Calculated properties

1. Na$_2$CaOF$_2$ (P4/mmm), Li substitutional on Na, 1 in every 8 substituted: DFT-PBE lattice parameter a 4.670 Å, c 4.576 Å, average distance from the impurity site to the 4 nearest atoms 2.163 Å, relative change in volume per atom -2.063 %
2. Sr$_4$As$_2$O (100) (I4/mmm), 9.6 Å thick layer: DFT-PBEsol electron affinity 2.09 eV
3. GeSiO$_4$ (110) (I4$_1$md), 6.5 Å thick layer: DFT (LDA) electron affinity 5.85 eV
4. Si$_2$CGe (P3m1): DFT-PBEsol V/N 15.7 Å³/atom
5. YBi$_3$O$_4$Cl$_4$, sheet: RPBE (remark: doubtful) ionization potential 6.90 eV
6. Mg4Zn3O7 (C2/m), neutral Zn vacancy (site 2 of 2), 56-atom cell, from the pure elements: BLYP+D3 (remark: doubtful: it includes the strain energy of another functional's geometry) energy of formation 4.80 eV
7. Al$_2$PAs (11$\bar{2}$0) (R3m), 7.9 Å thick layer: WC electron affinity 4.50 eV
8. Li$_5$NCl$_2$ (R$\bar{3}$m): DFT (r2SCAN) ΔH$_f$ -1.27 eV per atom
9. LaAu (Cmcm), (010) surface, 22.7 Å film: DFT-PBEsol workfunction 2.74 eV
10. aluminum orthotantalate (AlTaO$_4$) (C2/m), (001)-oriented surface, 6.2 Å thick layer: DFT-PBE electron affinity 2.45 eV
11. TaNbN (P31m), neutral Nb-on-Ta antisite defect, 27 atoms per supercell, pure elements as reference: PET-MAD-S 1.6 (machine-learned potential) energy of formation 0.01 eV
12. HfNbS4 (P2/m), Sb substituting for Nb, 1 in 4: DFT (LDA) density of states within about 0.4 eV of the Fermi energy 0.279 states/eV per atom
13. InGaBi2 (P3m1), (11-20) surface, 9.4 Å film: DFT-PBE specific surface energy 0.20 J m-2
14. Cd3ZnSe3S (Pm): PET-OMat-S+D3(BJ) (machine-learned potential) V/N 26.2 Å³/atom
15. Ge$_2$SiC (11$\bar{2}$0) (P3m1), 3.5 Å thick layer: DFT-PBE electron affinity 4.47 eV
16. Rb$_2$KF$_3$ (C2/c): PET-MAD-S 1.6+D3(BJ) (machine-learned potential) S-wave velocity of the polycrystalline material 2.135 km/s, Debye temperature Θ$_D$ from the average sound velocity 258.2 K
17. NaScHgCd (P4mm): DFT-PBEsol lattice parameter a 3.476 Å, c 7.460 Å
18. In$_3$GaTe$_2$Se$_2$ (P3m1), Br substitutional on Se (next to 3 Ga), 1 in every 8 substituted: PBE+D4 (remark: doubtful) total spin magnetic moment of the cell 0.099 μB, highest spin magnetic moment among all atomic sites 0.010 μB
19. Nb$_2$AsP (010) (Imm2), 3.4 Å thick layer: DFT-PBEsol electron affinity 4.95 eV
20. Co$_5$Ni (P2/m): SevenNet-l3i5 (machine-learned potential) ΔH$_f$ -0.02 eV per atom
21. MoAl$_{12}$ (Im$\bar{3}$): SevenNet-0 (machine-learned potential) ΔH$_f$ -0.14 eV per atom
22. AuPdSn$_2$ (11$\bar{2}$0) (P$\bar{3}$m1), 8.5 Å thick layer: DFT-PBE mean NN distance 2.747 Å, distance between the top and bottom atomic planes of the slab 6.382 Å, shortest interatomic distance 2.687 Å
23. ScSbSeSTe, sheet: RPBE (remark: doubtful) ionization potential 6.02 eV
24. C38-type manganese aluminum germanide: DFT-PBEsol density of states within about 0.2 eV of the Fermi energy 0.538 states/eV per atom, electron spin polarization in an energy window around E$_F$ -52.10 %, highest spin magnetic moment among all atomic sites 1.726 μB [measured: ordered moment 1.4 μB (powder, for Mn, neutron diffraction)]